formula; space group; case; experimental value; method; result
ThCr2Si2-type BaPd₂As₂(100) surface; -; 8.9 Å film; -; DFT-PBE; work function 3.62 eV
trigonal MoSSe; P3̄m1; atomically thin sheet, 2 layers; MoSSe (P3m1): optical gap = 1.68 eV (film, 1 layer, photoluminescence); PBE0@PBE; calculated electronic band gap 2.07 eV